DFT results

PET-OMAD-S (machine-learned potential) predicts that Al2AsP (P3m1, #156) (-1.2% biaxial strain in the (0001) plane) has an energy relative to the unstrained structure of 3.374 meV/atom and a mean in-plane stress σ_∥ (positive = tensile) of -2.123 GPa.
DFT (LDA) gives O6SrTa2 (P4/mmm, #123) a V/N of 13.3 Å3/atom. In the lab, O6SrTa2 (Pnma) shows a volume of 13.12 Å³/atom (diffraction).
DFT (r2SCAN) predicts that HfPb2 (P4/nmm, #129) has a D(E) averaged from about 0.2 eV below to about 0.2 eV above E_F of 0.651 states/eV per atom.
evGW0@r2SCAN gives As4B8P3Sb (Pm, #6) a calculated direct band gap of 1.538 eV.
DFT (r2SCAN) predicts that TiCdGa2 (P4/mmm) has a mass density of 7.459 g/cc, an average nearest-neighbor distance ⟨d_NN⟩ of 2.850 Å, a cell parameter a of 4.110 Å, a unit-cell parameter c of 3.950 Å and a mean bond length between the Ti site and its 12 nearest neighbours of 2.869 Å.
MACE-MPA-0 (machine-learned potential) predicts that Mg3ZnSTe3 (R3m) has an E_f of -0.88 eV per atom.
DFT (LDA) predicts that AuBa4C2NaO10 (I-42m, #121) (at 12 GPa) has a V/N of 12.9 Å3/atom.
PET-OMAD-S (machine-learned potential) gives YGaN2 (P-4m2) a bulk modulus B_0 of 136 GPa.
DFT (r2SCAN) predicts that InSi2SrZn (Imm2, #44) has a mass density of 4.988 g/cc, an average nearest-neighbor distance ⟨d_NN⟩ of 2.703 Å, a cell parameter a of 4.505 Å, a cell length b of 4.630 Å, a unit-cell parameter c of 10.34 Å and a d_avg (Si site to first-shell neighbours) of 2.642 Å.
DFT (r2SCAN) predicts that Ti2CuAl (Pmmm) has a calculated energy gap of 0.00 eV.
GAM gives NiCN2 (R-3m) (-4.5% biaxial strain in the (0001) plane) a largest local magnetic moment (spin contribution) of 1.243 μB, an energy relative to the unstrained structure of 24.15 meV/atom and a mean in-plane stress σ_∥ (positive = tensile) of -8.346 GPa.
HSE06+BSE gives SnPbSi2O8 (C2/m) (on the lattice of SnGeSi2O8) a 589 nm refractive index with excitonic contributions included of 2.003.
PET-OMat-S (machine-learned potential) gives K3P (P6/mmm, #191) a V/N of 47.6 Å3/atom.
PET-MAD-S 1.6 (machine-learned potential) gives AuCoSe2 (P63/mmc, #194) (remark: without LO-TO splitting) a top zone-centre optical mode of 315 cm⁻¹.
DFT (r2SCAN) predicts that La2GaSi3 (Pmm2) has a D(E) averaged from about 0.2 eV below to about 0.2 eV above E_F of 0.540 states/eV per atom, a direction-averaged Drude plasma frequency of 4.546 eV and an orientationally averaged ρλ figure of merit of 15.33 10⁻¹⁶ Ω m².
hybrid DFT (HSE06) predicts that AgAl4CuSi2Sr2 (C2, #5) has a calculated energy gap of 0.00 eV.